Calculated properties

MgAg$_2$GeO$_4$ (100) surface in I-4, #82, 12.5 Å film by DFT-r2SCAN → ionization potential 6.2 eV
BaSrCrO$_4$ (010) surface in P2$_1$/m, #11, 5.8 Å film by DFT-PBEsol → ionization potential 2.8 eV
ordered Hf$_{0.6}$Zr$_{0.4}$S$_{0.4}$Se$_{1.6}$ in Cm, #8, 2D slab, 1 layer by r²SCAN+rVV10 → ionization potential 6.0 eV
SrSeO$_4$ (001) surface in I4$_1$/a, #88, 6.1 Å film by DFT-PBEsol → ionization potential 7.2 eV
ordered Cd$_{0.2}$Hg$_{0.2}$Zn$_{0.6}$Se (100) surface in Imm2, #44, 6.2 Å film by DFT (LDA) → ionization potential 5.4 eV
ordered LiBr$_{0.5}$I$_{0.5}$ (110) surface in I-42d, #122, 6.4 Å film by DFT (LDA) → ionization potential 6.7 eV
CuMoO$_4$ (110) surface in Cmcm, #63, 9.6 Å film by MGGAC → ionization potential 5.6 eV
ordered GeS$_{0.5}$Se$_{0.5}$ in Pmc2$_1$, #26, 2D slab, 1 layer by DFT (LDA) (remark: doubtful) → ionization potential 4.8 eV [lab value: GeS0.5Se0.5 (alloy, Pnma): ionisation energy 5.6 eV (XPS)]
ZrGeO$_4$ (110) surface in I4$_1$/amd, #141, 4.7 Å film by DFT-r2SCAN → ionization potential 8.0 eV
Ba2AuP in R-3m, (11-20) surface, 13.9 Å film by HSEsol+SOC → ionization potential 3.5 eV
In$_2$AlAs$_3$ (10-10) surface in P6$_3$mc, #186, 3.6 Å film by HISS → ionization potential 5.8 eV
AlB3As4 in R3m, (11-20) surface, 7.0 Å film by SG4 → ionization potential 5.0 eV